Computed values

| compound | symmetry | case | method | remark | result | experiment |
|---|---|---|---|---|---|---|
| ordered W0.25Mo0.75S2 | P-6m2 | - | HSE06+D3(BJ) | - | bulk elastic modulus 76 GPa | - |
| Ga3Pd2Ca | P6/mmm | - | DFT-HSE06 | - | ΔE_f -0.8 eV atom⁻¹ | - |
| AlGa2AgLa | Imm2 | - | BEEF-vdW | - | computed bandgap 0.0 eV | - |
| ordered AlAs0.5Sb0.5 | I-42d | biaxially strained by +2.4% in the (001) plane | PET-MAD-S 1.6 (machine-learned potential) | - | E_strain 7.917 meV/atom; half-trace of the in-plane stress tensor (compression negative) 2.012 GPa | - |
| Li2ScO6Cl | R-3 | - | DFT-PBEsol | - | computed direct band gap 1.984 eV | - |
| InBiPb2S5 | Cmc21 | - | DFT-r2SCAN | - | directionally averaged hole effective mass (harmonic mean) 0.593 m_e | - |
| Sn2SrSb2 | R-3m | - | DFT-r2SCAN | - | cell volume per atom 38 Å³/atom | - |
| beta-GaS | P63/mmc | +1% uniaxial strain along [11-20] | SevenNet-0+D3(BJ) (machine-learned potential) | - | softest optical mode frequency at q = 0 (negative if unstable) 25.98 1/cm | - |
| Ga2NP | R3m | - | HISS | - | density of states within about 0.2 eV of the Fermi energy 0.019 states/eV per atom | - |
| In5P2As2Sb | I-4m2 | - | PET-OMat-S (machine-learned potential) | - | cell volume per atom 30 Å³/atom | - |
| SnHgF6 | R-3 | - | DFT-PBEsol | doubtful | unit cell dimension a 5.398 Å | - |
| CdGaInO4 | Imma | - | r²SCAN+D4 | - | computed direct band gap 1.749 eV | - |
| Ca2BaP2 | P-3m1 | uniaxially strained by +3% along [11-20], zero transverse strain | SCAN | - | E_strain 7.117 meV/atom; σ (uniaxial, tension positive) 2.268 GPa | - |
| Al2Ni | Cmmm | - | DFT-HSE06 | - | softest optical mode frequency at q = 0 (negative if unstable) 118.3 1/cm | - |
| Zn2GeSiN4 | I-4 | - | DFT-r2SCAN | - | unit cell dimension a 4.496 Å; c-axis lattice parameter 8.515 Å; mass density 5.547 g/cm³; mean NN distance 1.835 Å | - |
| V2Al3 | C2/m | - | DFT-HSE06 | - | ΔE_f -0.3 eV atom⁻¹ | - |
| Al3Ni5 | Cmmm | - | HSE12s | - | cell volume per atom 11 Å³/atom | - |
| SiSe (silicon monoselenide) | Cmc21 | - | HSE12 | - | computed bandgap 1.2 eV | - |
| CuInSb | F-43m | - | DFT-HSE06 | - | bulk elastic modulus 67 GPa | - |
| Bi2PbO4 | R-3m | - | vdW-DF3-opt2 | - | conduction-band effective mass 1.64 m_e | - |
| Cd3Pt | P4/mmm | - | PET-OMAD-S (machine-learned potential) | - | softest optical mode frequency at q = 0 (negative if unstable) 52.26 1/cm | - |
| Pt3S4Se2 | P3m1 | - | r²SCAN+rVV10 | without LO-TO splitting | highest optical phonon frequency at Γ 338 1/cm | - |
| MgSb4O8 | P-1 | - | DFT-PBEsol | - | polycrystalline shear wave velocity 2.512 km/s; elastic-constant Debye temperature T_D 344.6 K | - |
| PtCa2O4 | Cmmm | - | DFT-HSE06 | - | cell volume per atom 14 Å³/atom | - |
| GaAg2BO4 | I-4 | - | DFT (LDA) | - | cell volume per atom 11 Å³/atom | - |
| rock-salt zirconium nitride | Fm-3m | biaxially strained by +0.8% in the (110) plane | DFT-PBEsol | - | density of states within about 0.2 eV of the Fermi energy 0.328 states/eV per atom; average Fermi velocity 10.21 10⁵ m/s; direction-averaged Drude plasma frequency 8.806 eV; orientation-averaged ρλ product 6.706 10⁻¹⁶ Ω m²; E_strain 2.250 meV/atom; half-trace of the in-plane stress tensor (compression negative) 3.881 GPa | ZrN (Fm-3m): plasma energy 7.35 eV (film, 295 K, Drude-Lorentz fit to published optical spectra) |
| LiHClBr | Cm | - | HSE06+BSE | - | E_B of the lowest-lying direct exciton 0.983 eV; E_X (lowest bright state) 5.254 eV; n at 589 nm including e–h interaction 1.811 | - |
| MoPdNi4 | F-43m | - | AM05 | - | computed bandgap 0.0 eV | - |
| RhSrKH6 | F-43m | biaxially strained by +3% in the (110) plane | r²SCAN+D3(BJ)-ATM | - | softest optical mode frequency at q = 0 (negative if unstable) 109.1 1/cm; average ε_∞ 3.361; mean long-wavelength refractive index 1.833 | - |
| In2Zn2Ag2TeSe5 | P1 | - | DFT-HSE06 | doubtful: it includes the strain energy of another functional's geometry | mixing enthalpy with respect to Cm AgZnInTe3 and Cm AgZnInSe3 6.270 meV/atom | - |
| Bi2CeLi3 | P-3m1 | biaxially strained by +1.5% in the (10-10) plane | DFT-PBEsol | - | maximum local spin moment 0.963 μB; E_strain 2.586 meV/atom; half-trace of the in-plane stress tensor (compression negative) 1.170 GPa | - |
| NbSi3C4 | Cm | - | DFT-HSE06 | - | cell volume per atom 11 Å³/atom | - |